Relaxed structures from a DFT study of interstitial Pt in La2O3 (P-3m1)

They can include metastable forms and reference structures, such as a clean host or a free molecule. Learned potentials proposed many of the starting structures, and made any amorphous part.

A periodic cell (La24O36Pt, charge -2), relaxed in r2SCAN with forces of up to 0.20 eV/Å left:
61
Lattice="7.8705 0 -6.1266 -3.9353 6.8161 -6.1266 3.9353 6.8161 6.1266" pbc="T T T"
O 4.047 9.226 -8.24
O 6.032 5.627 -8.143
O 2.018 5.692 -7.994
La 6.02 7.967 -7.562
La 4.03 4.478 -7.535
La 2.11 8.025 -7.541
O 5.785 3.284 -6.163
O 2.045 3.375 -6.06
Pt -3.75 6.868 -6.092
O 4.039 6.895 -6.069
O 2.075 10.223 -6.118
O 0.06 6.842 -6.036
O 5.992 9.872 -6.035
La 4.018 2.258 -4.634
La 2.049 5.693 -4.621
La 5.925 5.748 -4.638
La 0.074 9.079 -4.641
La 4.024 9.117 -4.612
La 7.912 9.134 -4.643
La 7.973 2.348 -4.481
La -1.789 5.663 -4.454
O 7.864 4.597 -4.358
La 5.972 12.477 -4.332
O 0.167 4.55 -3.852
O 3.992 4.582 -3.945
O 2.039 7.937 -3.949
O 5.946 7.944 -3.907
O 3.96 11.39 -3.921
O 6.002 1.158 -3.804
O -1.834 7.983 -3.798
O 7.992 11.373 -3.802
O 9.778 5.606 -2.746
O 0.004 2.276 -2.181
O 6.023 5.661 -2.213
O 7.888 9.088 -2.221
O 0.12 9.165 -2.2
O 3.951 9.164 -2.172
O 1.963 12.493 -2.225
O 4.11 2.332 -2.15
O 2.052 5.7 -2.074
La -0.13 11.409 -1.704
La 2.142 1.227 -1.563
La 9.782 7.885 -1.637
La 4.07 4.561 -1.508
La 2.027 8.012 -1.519
La 5.915 7.984 -1.487
La 0.097 4.459 -1.427
La 8.021 4.678 -1.437
La 3.884 11.399 -1.445
O 9.807 5.754 -0.397
O 2.109 3.366 -0.098
O 4.055 6.887 -0.039
O 0.072 7.01 -0.048
O 7.507 7.056 0.044
O 2.171 10.29 0.068
La 2.027 5.738 1.219
La 5.958 5.747 1.495
La 4.011 9.115 1.511
O 3.994 4.545 1.997
O 2.031 8.001 2.063
O 5.964 8.014 2.231

A periodic cell (La24O36Pt, charge -1, atomic moments summing to 0.8 μB), relaxed in r2SCAN with forces of up to 0.29 eV/Å left:
61
Lattice="7.8705 0 -6.1266 -3.9353 6.8161 -6.1266 3.9353 6.8161 6.1266" pbc="T T T"
O 3.992 9.282 -8.17
O 6.041 5.637 -8.098
O 1.982 5.686 -8.02
La 4 4.482 -7.525
La 2.093 8.018 -7.52
La 5.992 7.999 -7.547
O 5.659 3.132 -6.261
O 2.057 3.334 -6.066
O 4.036 6.894 -6.057
O 2.009 10.225 -6.078
O 0.046 6.871 -6.049
Pt -3.722 6.965 -6.011
O 5.942 10.031 -6.028
O 7.833 4.599 -5.084
La 5.914 5.782 -4.65
La 7.913 9.16 -4.653
La 4.024 2.254 -4.642
La 2.058 5.685 -4.598
La 0.044 9.087 -4.645
La 3.992 9.09 -4.555
La 7.951 2.438 -4.354
La -1.786 5.645 -4.402
La 5.941 12.478 -4.299
O 4.016 4.576 -3.976
O 0.165 4.53 -3.92
O 2.025 7.927 -3.939
O 5.926 7.951 -3.917
O 3.944 11.382 -3.926
O 6.034 1.143 -3.796
O -1.907 7.983 -3.793
O 7.965 11.423 -3.795
O 9.496 5.257 -2.725
O 6.137 5.594 -2.26
O 7.828 9.103 -2.26
O 0.04 2.271 -2.186
O 4.129 2.315 -2.202
O 0.079 9.152 -2.228
O 1.961 12.493 -2.18
O 2.056 5.693 -2.075
O 3.962 9.144 -2.133
La -0.104 11.365 -1.704
La 2.186 1.237 -1.567
La 9.763 8.007 -1.636
La 4.097 4.548 -1.524
La 5.933 7.934 -1.494
La 1.99 8.001 -1.507
La 0.124 4.454 -1.41
La 3.877 11.38 -1.411
La 8.037 4.675 -1.122
O 10.272 6.012 -0.436
O 2.301 3.341 -0.132
O 0.083 7.216 -0.059
O 4.092 6.841 -0.019
O 7.629 6.93 0.026
O 2.092 10.275 0.077
La 2.032 5.736 1.261
La 5.916 5.74 1.542
La 4.024 9.091 1.504
O 3.965 4.587 2.067
O 2.04 7.954 2.112
O 5.98 7.992 2.216

A periodic cell (La24O36Pt, charge -1, atomic moments summing to 0.5 μB), relaxed in r2SCAN with forces of up to 0.19 eV/Å left:
61
Lattice="7.8705 0 -6.1266 -3.9353 6.8161 -6.1266 3.9353 6.8161 6.1266" pbc="T T T"
O 2.006 5.565 -8.394
O 5.779 5.645 -8.209
O 3.886 8.928 -8.197
La 3.887 4.44 -7.657
La 1.953 7.764 -7.688
La 5.654 7.766 -7.03
O 0.248 6.608 -6.238
O 3.745 6.625 -6.183
O 5.823 3.336 -6.027
O 7.884 6.509 -5.977
O 5.634 10.434 -6.039
La 0.217 9.314 -5.227
O -1.914 7.947 -4.841
La 7.962 9.078 -4.725
La 5.904 12.475 -4.668
La 3.917 2.28 -4.586
La 5.928 5.539 -4.582
La 1.939 5.796 -4.608
La 3.922 9.288 -4.563
La 7.854 2.227 -4.54
La -1.889 5.615 -4.547
O 5.877 7.935 -4.297
O 1.997 8.137 -4.052
O 7.906 11.317 -4.046
O 5.859 1.118 -3.917
O 7.829 4.417 -3.905
O 0.056 4.522 -3.906
O 3.891 4.528 -3.915
O 3.88 11.479 -3.856
Pt -0.976 8.476 -3.076
O 7.845 9.028 -2.304
O 5.932 5.72 -2.24
O 9.776 5.71 -2.222
O 1.999 5.815 -2.225
O 3.968 9.108 -2.21
O -0.026 2.291 -2.101
O 1.908 12.54 -2.071
O 3.944 2.311 -1.856
La 3.907 4.702 -1.568
La 1.972 8.005 -1.586
La -0.104 11.414 -1.569
La 7.877 4.465 -1.517
La 0.027 4.626 -1.497
La 5.914 7.959 -1.535
La 9.819 7.952 -1.51
La 3.915 11.386 -1.461
La 1.875 1.143 -1.396
O -0.071 9.077 -1.315
O 1.976 3.737 -0.13
O 11.571 6.755 -0.106
O 4.015 6.89 -0.083
O 6.059 3.643 0.049
O 7.804 6.935 0.021
O 5.96 10.092 -0.025
O 2.179 10.272 0.109
La 1.931 5.613 1.502
La 5.934 5.791 1.535
La 3.957 9.098 1.523
O 4.043 4.57 2.108
O 1.997 7.947 2.118
O 5.926 8.015 2.306

A periodic cell (La24O36Pt, charge -2), relaxed in r2SCAN with forces of up to 0.18 eV/Å left:
61
Lattice="7.8705 0 -6.1266 -3.9353 6.8161 -6.1266 3.9353 6.8161 6.1266" pbc="T T T"
O 5.821 5.689 -8.411
O 3.981 9.032 -8.391
O 2.002 5.703 -8.286
La 5.949 7.957 -7.672
La 3.919 4.566 -7.627
La 1.99 7.979 -7.645
O 7.653 6.773 -6.173
O 2.314 9.95 -6.245
O 2.025 3.488 -6.148
O 5.845 3.497 -6.141
O 3.959 6.769 -6.12
O 5.884 9.802 -6.089
O 0.13 6.848 -5.986
O -3.715 7.031 -5.944
La 0.07 9.053 -4.681
La 3.85 2.319 -4.579
La 7.903 2.291 -4.631
La 1.962 5.688 -4.606
La 5.902 5.653 -4.574
La -1.925 5.772 -4.64
La 7.729 9.036 -4.57
La 3.968 9.071 -4.639
La 5.853 12.59 -4.61
O 7.842 11.378 -4.172
O 5.847 1.205 -3.994
O 0.01 4.553 -3.971
O -1.858 8.014 -3.957
O 3.926 11.407 -4.015
O 3.917 4.592 -3.924
O 7.978 4.642 -3.884
O 1.995 7.941 -3.908
O 5.86 7.847 -3.84
O -0.221 2.318 -2.201
O 7.841 9.13 -2.18
O 3.94 9.184 -2.233
O 0.052 9.281 -2.231
O 3.898 2.282 -2.059
O 5.921 5.617 -2.069
O 1.932 5.715 -2.022
O 2.095 12.483 -2.019
La -0.113 4.526 -1.573
La 1.802 1.168 -1.515
La 7.858 4.429 -1.465
La 3.941 4.547 -1.476
La 2.026 8.071 -1.54
La 3.991 11.373 -1.488
La 9.732 7.95 -1.449
La 5.849 7.963 -1.439
La 0.075 11.288 -1.046
O 9.704 5.641 -0.834
O 3.903 7.158 -0.174
O 1.572 3.32 -0.123
O 2.072 10.231 -0.045
O 7.533 7.098 0.163
O 3.986 4.458 0.892
La 1.82 5.674 1.027
La 3.801 9.029 1.529
La 5.877 5.78 1.559
O 1.756 7.932 1.934
O 5.848 8.076 2.246
Pt 3.436 6.147 3.098

A periodic cell (La24O36Pt, charge -1, atomic moments summing to 0.9 μB), relaxed in r2SCAN with forces of up to 0.20 eV/Å left:
61
Lattice="7.8705 0 -6.1266 -3.9353 6.8161 -6.1266 3.9353 6.8161 6.1266" pbc="T T T"
O 5.833 5.69 -8.375
O 3.995 9.045 -8.371
O 1.965 5.695 -8.287
La 5.965 7.962 -7.668
La 3.908 4.583 -7.625
La 2.002 7.978 -7.644
O 2.306 9.986 -6.261
O 1.951 3.491 -6.146
O 5.852 3.492 -6.131
O 0.033 6.801 -6.067
O 3.967 6.779 -6.133
O 7.781 6.861 -6.143
O 5.982 9.798 -6.06
O -3.71 7.005 -5.936
La 0.054 9.047 -4.716
La 3.984 9.079 -4.659
La 3.857 2.314 -4.575
La 7.913 2.279 -4.617
La 1.95 5.674 -4.628
La 5.895 5.671 -4.582
La -1.954 5.761 -4.619
La 5.873 12.57 -4.616
La 7.82 8.983 -4.531
O 7.839 11.348 -4.131
O 5.857 1.189 -3.991
O -0.002 4.554 -3.967
O 1.986 7.933 -3.975
O -1.86 7.998 -3.951
O 3.921 11.43 -4.037
O 3.916 4.595 -3.946
O 7.972 4.638 -3.895
O 5.889 7.871 -3.855
O 3.924 9.212 -2.266
O 0.035 9.3 -2.292
O -0.177 2.327 -2.175
O 7.848 9.146 -2.153
O 3.911 2.283 -2.063
O 5.902 5.646 -2.085
O 1.92 12.417 -2.125
O 1.938 5.699 -2.04
La -0.103 4.521 -1.573
La 2.009 8.061 -1.593
La 1.831 1.163 -1.501
La 3.944 4.543 -1.497
La 7.832 4.461 -1.478
La 5.836 8.003 -1.457
La 3.936 11.4 -1.53
La 9.726 8.006 -1.339
La 0.002 11.249 -1.049
O 9.71 5.639 -0.883
O 3.864 7.207 -0.161
O 1.609 3.309 -0.098
O 1.985 10.118 0.02
O 7.54 7.116 0.133
O 3.985 4.476 0.91
La 1.836 5.608 1.015
La 5.897 5.788 1.481
La 3.835 9.059 1.53
O 5.861 8.076 2.245
O 1.849 7.742 2.278
Pt 3.49 6.328 3.075

A periodic cell (La24O36Pt, charge +1, atomic moments summing to 0.9 μB), relaxed in r2SCAN with forces of up to 0.16 eV/Å left:
61
Lattice="7.8705 0 -6.1266 -3.9353 6.8161 -6.1266 3.9353 6.8161 6.1266" pbc="T T T"
O 1.973 5.612 -8.353
O 3.866 9.061 -8.302
O 5.836 5.603 -8.22
La 3.901 4.456 -7.673
La 1.972 7.842 -7.726
La 5.703 7.891 -7.482
O 0.013 6.796 -6.171
O 3.802 6.849 -6.181
O 5.892 3.274 -6.096
O 5.706 10.271 -6.096
O 7.912 6.572 -6.008
La 0.02 9.438 -5.395
La 3.954 2.258 -4.653
La 5.984 5.629 -4.7
La 1.969 5.668 -4.687
La 7.877 9.036 -4.726
La 5.881 12.433 -4.677
La 7.843 2.227 -4.627
La -2.005 5.593 -4.637
La 3.913 9.121 -4.602
O 5.895 7.943 -4.096
O 5.874 1.078 -3.971
O 0.016 4.514 -3.986
O 3.953 4.549 -4.04
O 7.849 11.284 -4.028
O 7.877 4.46 -3.939
O 3.909 11.369 -3.937
O -2.057 7.867 -3.801
O 1.948 7.981 -3.845
Pt -0.049 7.685 -3.472
O 5.959 5.719 -2.3
O 7.896 9.036 -2.273
O -0.01 2.261 -2.211
O 2.003 5.688 -2.213
O 9.86 5.667 -2.196
O 3.982 9.085 -2.179
O 1.934 12.469 -2.211
O 3.928 2.326 -2.018
La 3.989 4.703 -1.711
La 1.895 1.079 -1.577
La 0.013 4.561 -1.552
La 5.952 7.945 -1.564
O -0.041 8.978 -1.643
La -0.006 11.337 -1.564
La 7.875 4.521 -1.521
La 9.849 7.945 -1.548
La 3.921 11.346 -1.524
La 2.105 7.933 -1.372
O 4.01 6.799 -0.118
O 1.877 3.434 -0.008
O 5.966 3.558 -0.025
O 7.838 6.825 -0.018
O 5.962 10.198 -0.02
O 2.088 10.27 -0.004
O 0.043 13.605 -0.05
La 1.917 5.637 1.502
La 5.927 5.701 1.472
La 3.97 9.099 1.486
O 3.947 4.457 2.113
O 1.989 7.936 2.067
O 5.93 7.956 2.175

A periodic cell (La48O72Pt, charge -2), relaxed in r2SCAN with forces of up to 0.11 eV/Å left:
121
Lattice="-11.8058 -6.8161 0 0 -13.6322 0 -7.8705 0 12.2532" pbc="T T T"
O -3.917 -13.627 0.049
O -0.021 -13.592 0.002
O -1.932 -10.215 0.034
O -7.884 -6.806 0.046
O -1.99 -3.385 0.008
O -7.847 -16.02 0.876
La -9.976 -14.783 1.059
La -11.824 -18.152 1.531
La -5.89 -14.775 1.524
La -7.92 -11.436 1.54
La -3.932 -11.358 1.506
La -11.899 -11.314 1.477
La -9.846 -7.954 1.504
La -5.922 -7.969 1.503
La -1.962 -7.967 1.527
La -7.868 -4.598 1.451
La -3.935 -4.539 1.498
La -1.99 -1.101 1.51
O -10.014 -12.425 1.988
O -5.854 -12.471 2.128
O -1.991 -12.483 2.202
O -11.823 -9.052 2.165
O -7.885 -9.097 2.159
O -3.95 -9.089 2.165
O -9.835 -5.675 2.155
O -5.914 -5.695 2.157
O -1.987 -5.714 2.153
O -3.913 -2.268 2.198
O -11.702 -15.818 2.271
Pt -8.283 -14.305 3.063
O -11.849 -11.337 3.924
O -5.913 -7.95 3.938
O -7.847 -4.387 3.862
O -11.808 -18.177 3.99
O -13.799 -14.796 3.957
O -3.958 -11.363 3.959
O -7.924 -11.291 3.998
O -9.839 -7.954 3.954
O -13.758 -7.932 3.983
O -3.962 -4.553 3.95
O -5.773 -14.854 4.09
La -13.799 -19.294 4.632
La -5.968 -12.55 4.583
La -13.807 -12.507 4.617
La -9.894 -12.488 4.593
La -11.8 -9.086 4.609
La -7.873 -9.07 4.615
La -3.966 -9.106 4.623
La -9.801 -5.659 4.599
La -5.915 -5.668 4.597
La -3.885 -2.311 4.641
La -11.869 -15.933 4.682
La -7.806 -16 5.072
O -9.964 -14.795 5.253
O -13.781 -17.043 6.073
O -13.788 -10.231 6.141
O -9.891 -10.218 6.102
O -5.897 -10.185 6.13
O -7.84 -6.751 6.082
O -3.983 -6.804 6.117
O -15.704 -20.368 6.208
O -12.177 -13.415 6.217
O -11.781 -6.825 6.162
O -9.745 -3.811 6.222
O -5.861 -3.528 6.15
O -7.578 -13.469 6.32
La -13.772 -14.701 7.648
La -9.842 -14.734 7.627
La -11.882 -11.366 7.634
La -7.859 -11.382 7.588
La -15.771 -11.317 7.633
La -9.887 -7.995 7.62
La -13.784 -7.912 7.638
La -11.738 -4.583 7.618
La -15.717 -18.142 7.65
La -5.89 -7.957 7.652
La -7.891 -4.626 7.705
La -5.864 -1.009 7.682
O -11.795 -15.901 8.209
O -9.89 -12.497 8.232
O -7.87 -9.066 8.243
O -7.851 -2.276 8.194
O -15.74 -15.869 8.262
O -11.855 -9.082 8.294
O -15.737 -9.035 8.284
O -5.884 -5.718 8.35
O -13.761 -5.643 8.305
O -13.855 -12.463 8.387
O -5.839 -12.396 8.385
O -9.81 -5.786 8.363
O -7.95 -11.402 9.975
O -15.777 -11.243 10.03
O -9.9 -8.015 10.048
O -11.731 -4.566 9.996
O -13.727 -14.754 10.112
O -9.814 -14.759 10.114
O -11.804 -11.348 10.106
O -17.731 -7.891 10.082
O -13.788 -7.917 10.081
O -7.894 -4.52 10.121
O -15.717 -18.127 10.183
O -17.719 -14.773 10.208
La -11.772 -15.949 10.733
La -9.865 -12.509 10.728
La -17.665 -12.415 10.734
La -11.859 -9.083 10.745
La -7.941 -9.15 10.667
La -13.717 -5.634 10.745
La -7.858 -2.247 10.725
La -17.756 -19.239 10.77
La -15.677 -15.858 10.757
La -13.826 -12.444 10.775
La -15.758 -9.035 10.756
La -9.836 -5.75 10.754
O -15.753 -13.305 12.053
O -13.395 -3.567 12.144
O -18.118 -17.179 12.174
O -13.787 -10.178 12.214
O -17.73 -10.116 12.183
O -8.024 -6.886 12.211
O -11.791 -6.83 12.222

A periodic cell (La48O72Pt, charge -1, atomic moments summing to 0.8 μB), relaxed in r2SCAN:
121
Lattice="-11.8058 -6.8161 0 0 -13.6322 0 -7.8705 0 12.2532" pbc="T T T"
O -4.196 -13.555 0.012
O -9.803 -10.205 0.042
O -1.945 -10.214 0.003
O -2.024 -3.64 0.005
Pt -11.521 -6.643 0.095
La -5.908 -14.755 1.499
La -9.816 -14.724 1.502
La -7.849 -11.36 1.497
La -3.936 -11.384 1.491
La -11.82 -11.329 1.498
La -5.862 -7.935 1.477
La -1.973 -7.917 1.489
La -7.875 -4.548 1.509
La -3.926 -4.54 1.487
La -9.713 -8.027 1.646
La -11.831 -18.034 1.657
La -2.049 -1.186 1.733
O -3.912 -9.09 2.127
O -5.9 -5.672 2.149
O -7.892 -15.896 2.173
O -11.789 -15.799 2.212
O -9.832 -12.477 2.166
O -5.922 -12.489 2.198
O -7.77 -9.114 2.2
O -1.957 -5.686 2.189
O -4.006 -2.302 2.244
O -1.974 -12.488 2.263
O -11.791 -9.081 2.265
O -9.803 -5.629 2.299
O -13.788 -14.763 3.94
O -3.955 -11.355 3.942
O -5.876 -7.929 3.923
O -11.824 -18.108 4.045
O -5.911 -14.762 3.983
O -9.834 -14.742 4.006
O -11.799 -11.342 3.973
O -7.875 -11.342 3.96
O -9.771 -7.963 4.017
O -7.826 -4.523 3.97
O -3.924 -4.546 3.956
O -13.791 -7.97 4.165
La -7.863 -15.904 4.604
La -13.772 -12.486 4.607
La -9.833 -12.451 4.601
La -5.908 -12.493 4.614
La -3.939 -9.088 4.585
La -9.816 -5.653 4.646
La -5.877 -5.682 4.597
La -13.805 -19.284 4.662
La -11.836 -15.835 4.657
La -11.761 -9.078 4.673
La -7.798 -9.085 4.658
La -3.985 -2.305 4.683
O -13.886 -17.038 6.068
O -11.877 -13.605 6.073
O -7.832 -13.579 6.097
O -3.953 -13.588 6.123
O -9.822 -10.191 6.104
O -5.898 -10.162 6.075
O -11.739 -6.81 6.13
O -7.816 -6.801 6.128
O -3.944 -6.804 6.114
O -9.797 -3.45 6.093
O -5.849 -3.421 6.103
O -13.78 -10.28 6.17
La -9.864 -14.779 7.427
La -15.685 -18.127 7.565
La -13.81 -14.748 7.602
La -15.739 -11.346 7.639
La -11.858 -11.345 7.584
La -7.878 -11.35 7.579
La -9.827 -7.952 7.628
La -13.766 -7.949 7.602
La -5.897 -7.929 7.629
La -11.771 -4.564 7.593
La -7.846 -4.559 7.578
La -5.893 -1.098 7.579
O -11.888 -15.947 8.094
O -7.845 -2.283 8.15
O -9.87 -12.463 8.153
O -5.853 -12.432 8.198
O -13.745 -5.689 8.235
O -15.759 -15.875 8.288
O -13.794 -12.493 8.293
O -15.731 -9.062 8.259
O -11.802 -9.077 8.262
O -7.857 -9.078 8.271
O -9.81 -5.688 8.271
O -5.89 -5.669 8.298
O -9.97 -14.846 9.627
O -15.622 -18.113 10.01
O -13.743 -14.773 10.038
O -7.88 -11.37 9.976
O -11.834 -11.341 10.025
O -17.719 -7.923 9.98
O -11.783 -4.508 10.023
O -7.864 -4.545 10.029
O -17.712 -14.744 10.078
O -15.765 -11.319 10.087
O -9.83 -7.976 10.077
O -13.759 -7.945 10.052
La -17.564 -19.202 10.582
La -9.9 -12.521 10.57
La -7.941 -2.282 10.558
La -15.72 -15.865 10.736
La -11.767 -15.875 10.668
La -17.717 -12.48 10.739
La -13.787 -12.487 10.741
La -11.805 -9.093 10.72
La -7.859 -9.123 10.716
La -15.764 -9.045 10.716
La -13.721 -5.666 10.715
La -9.826 -5.678 10.734
O -9.295 -14.429 11.875
O -17.644 -16.957 12.198
O -13.746 -17.018 12.241
O -15.743 -13.627 12.244
O -13.752 -10.227 12.236
O -15.632 -6.799 12.21
O -11.795 -6.803 12.232
O -7.869 -6.774 12.243

A periodic cell (La24O36Pt), relaxed in r2SCAN:
61
Lattice="7.8705 0 -6.1266 -3.9353 6.8161 -6.1266 3.9353 6.8161 6.1266" pbc="T T T"
O 3.999 9.049 -8.353
O 1.926 5.673 -8.261
O 5.825 5.684 -8.336
La 5.963 7.958 -7.652
La 3.9 4.567 -7.633
La 2.01 7.982 -7.636
O 2.3 10.033 -6.259
O -0.126 6.755 -6.192
O 1.878 3.479 -6.148
O 5.859 3.483 -6.097
O 3.961 6.784 -6.131
O 7.862 6.91 -6.11
O 6.034 9.788 -6.024
O -3.719 6.992 -5.928
La 0.034 9.067 -4.706
La 3.987 9.094 -4.673
La 3.889 2.313 -4.563
La 7.919 2.269 -4.599
La 1.942 5.662 -4.638
La 5.889 5.674 -4.575
La -1.979 5.756 -4.597
La 5.877 12.552 -4.591
La 7.887 8.935 -4.495
O 7.827 11.315 -4.1
O 5.872 1.163 -3.97
O -0.008 4.578 -3.961
O 3.903 4.605 -3.956
O 1.969 7.927 -4.024
O 3.881 11.476 -4.025
O 7.978 4.637 -3.906
O 5.912 7.89 -3.861
O -1.862 7.99 -3.93
O 3.903 9.243 -2.29
O 0.024 9.296 -2.301
O 1.561 12.418 -2.348
O -0.162 2.357 -2.181
O 7.91 9.12 -2.152
O 3.935 2.297 -2.065
O 5.89 5.67 -2.08
O 1.941 5.698 -2.043
La -0.094 4.522 -1.569
La 2.003 8.048 -1.61
La 3.845 11.439 -1.581
La 1.86 1.206 -1.484
La 7.823 4.481 -1.504
La 3.939 4.551 -1.508
La 5.834 8.045 -1.48
La 9.768 7.988 -1.26
La -0.075 11.208 -1.012
O 9.709 5.62 -0.898
O 3.872 7.223 -0.153
O 1.644 3.281 -0.092
O 1.976 10.124 0.03
O 7.573 7.138 0.097
O 3.972 4.486 0.938
La 1.878 5.585 1.032
La 5.909 5.805 1.336
La 3.893 9.1 1.516
O 5.896 8.09 2.237
O 2.019 7.511 2.445
Pt 3.675 6.422 3.108

A periodic cell (La24O36Pt, charge -2), relaxed in r2SCAN with forces of up to 0.19 eV/Å left:
61
Lattice="7.8705 0 -6.1266 -3.9353 6.8161 -6.1266 3.9353 6.8161 6.1266" pbc="T T T"
O 3.97 9.035 -8.87
O 6.023 5.723 -8.351
O 2.08 5.781 -8.255
La 5.785 7.97 -7.838
La 4.047 4.536 -7.585
La 2.118 8.064 -7.644
O 3.807 9.157 -6.526
O 5.959 3.534 -6.169
O 0.126 6.796 -6.155
O 2.081 3.46 -6.09
O 4.058 6.444 -6.075
Pt 6.077 10.256 -6.109
La 7.932 2.312 -4.907
La -1.898 5.653 -4.662
La 5.942 5.712 -4.653
La 3.966 2.326 -4.636
La 2.06 5.698 -4.642
La 0.063 9.153 -4.649
La 8.05 9.057 -4.486
La 5.985 12.574 -4.501
La 4.008 9.052 -4.351
O 5.904 1.186 -4.171
O -1.889 7.926 -4.162
O 7.918 4.581 -4.08
O 0.079 4.521 -3.979
O 3.979 4.534 -3.92
O 1.99 7.967 -3.932
O 6.029 7.95 -3.824
O 4.025 11.372 -3.824
O 7.991 11.383 -3.835
O 4.031 2.265 -2.197
O 1.979 5.748 -2.193
O 5.928 5.682 -2.222
O 9.829 5.669 -2.196
O -0.005 9.076 -2.239
O 2.128 12.552 -2.15
O 0.082 2.289 -2.096
O 7.995 9.025 -2.064
O 3.983 9.081 -1.882
La 7.809 4.454 -1.646
La 0.161 11.443 -1.565
La 2.088 1.154 -1.512
La 0.066 4.591 -1.539
La 3.952 4.585 -1.495
La 9.93 7.862 -1.463
La 1.912 7.98 -1.459
La 6.001 7.891 -1.429
La 4.073 11.418 -1.436
O 0.082 13.595 -0.091
O 2.07 3.486 -0.041
O 7.806 6.751 -0.015
O 0.191 6.858 0.05
O 5.513 3.707 0.059
O 4.012 6.782 0.063
O 2.029 10.244 0.067
La 2.031 5.688 1.5
La 5.982 5.664 1.479
La 4.022 9.086 1.485
O 3.99 4.603 2.24
O 5.96 7.986 2.182
O 2.135 7.943 2.251

A periodic cell (La24O36Pt, charge -1, net moment 1 μB), relaxed in HSE06 with forces of up to 0.11 eV/Å left:
61
Lattice="7.8705 0 -6.1266 -3.9353 6.8161 -6.1266 3.9353 6.8161 6.1266" pbc="T T T"
O 3.994 9.276 -8.182
O 6.04 5.636 -8.099
O 1.98 5.683 -8.036
La 6.002 7.997 -7.551
La 3.993 4.481 -7.54
La 2.092 8.012 -7.534
O 5.639 3.137 -6.263
O 2.052 3.339 -6.065
O 4.034 6.891 -6.057
O 2.014 10.224 -6.079
O 0.044 6.872 -6.048
Pt -3.728 6.961 -6.02
O 5.942 10.026 -6.029
O 7.831 4.592 -5.081
La 4.025 2.25 -4.638
La 2.049 5.686 -4.581
La 5.917 5.779 -4.639
La 0.041 9.092 -4.641
La 7.912 9.154 -4.649
La 3.992 9.091 -4.545
La 7.954 2.429 -4.366
La -1.791 5.649 -4.395
La 5.951 12.485 -4.312
O 4.011 4.577 -3.976
O 0.155 4.534 -3.913
O 2.023 7.932 -3.94
O 5.922 7.95 -3.913
O 3.957 11.386 -3.932
O 6.036 1.143 -3.801
O -1.905 7.982 -3.789
O 7.963 11.42 -3.801
O 9.502 5.233 -2.726
O 6.133 5.595 -2.255
O 7.827 9.099 -2.262
O 0.042 2.275 -2.178
O 4.125 2.312 -2.204
O 0.082 9.161 -2.23
O 1.966 12.499 -2.182
O 2.055 5.691 -2.068
O 3.957 9.144 -2.134
La -0.1 11.372 -1.712
La 2.184 1.241 -1.565
La 9.767 8.024 -1.628
La 4.096 4.543 -1.534
La 5.93 7.936 -1.499
La 1.984 7.999 -1.518
La 0.122 4.453 -1.404
La 3.875 11.38 -1.419
La 8.042 4.676 -1.128
O 10.278 6.021 -0.447
O 2.307 3.34 -0.132
O 0.088 7.221 -0.057
O 4.091 6.844 -0.019
O 7.621 6.932 0.02
O 2.1 10.269 0.082
La 2.032 5.73 1.271
La 5.922 5.743 1.55
La 4.023 9.095 1.525
O 3.976 4.591 2.069
O 2.042 7.95 2.128
O 5.978 7.995 2.223

A periodic cell (La24O36Pt, charge -2), relaxed in HSE06 with forces of up to 0.15 eV/Å left:
61
Lattice="7.8705 0 -6.1266 -3.9353 6.8161 -6.1266 3.9353 6.8161 6.1266" pbc="T T T"
O 5.825 5.686 -8.409
O 3.987 9.026 -8.396
O 1.999 5.708 -8.293
La 1.991 7.981 -7.657
La 5.956 7.954 -7.668
La 3.916 4.573 -7.646
O 2.331 9.942 -6.252
O 7.666 6.773 -6.168
O 2.027 3.5 -6.149
O 5.847 3.508 -6.137
O 3.955 6.762 -6.124
O 5.899 9.789 -6.093
O 0.134 6.852 -5.985
O -3.698 7.028 -5.937
La 0.075 9.053 -4.669
La 3.844 2.314 -4.575
La 7.908 2.277 -4.632
La 1.958 5.689 -4.586
La 5.891 5.653 -4.563
La -1.925 5.775 -4.626
La 7.723 9.036 -4.555
La 3.98 9.074 -4.642
La 5.853 12.601 -4.619
O 7.837 11.382 -4.183
O 5.845 1.204 -3.993
O 0.008 4.553 -3.97
O 3.928 11.419 -4.03
O 3.91 4.586 -3.927
O 7.969 4.635 -3.893
O 2.003 7.944 -3.914
O -1.846 8.012 -3.947
O 5.863 7.844 -3.836
O -0.23 2.321 -2.202
O 7.837 9.136 -2.176
O 3.944 9.194 -2.244
O 0.062 9.277 -2.226
O 3.896 2.284 -2.056
O 5.917 5.611 -2.065
O 1.934 5.714 -2.013
O 2.103 12.485 -2.012
La -0.107 4.521 -1.581
La 2.039 8.069 -1.562
La 1.787 1.167 -1.525
La 7.86 4.423 -1.478
La 3.936 4.547 -1.482
La 9.733 7.942 -1.471
La 3.991 11.378 -1.503
La 5.843 7.963 -1.445
La 0.07 11.287 -1.048
O 9.698 5.638 -0.836
O 3.894 7.18 -0.171
O 1.558 3.322 -0.117
O 2.065 10.215 -0.036
O 7.516 7.111 0.16
O 3.993 4.454 0.879
La 1.826 5.668 1.037
La 3.785 9.021 1.541
La 5.872 5.791 1.57
O 1.739 7.927 1.986
O 5.842 8.084 2.248
Pt 3.45 6.144 3.093
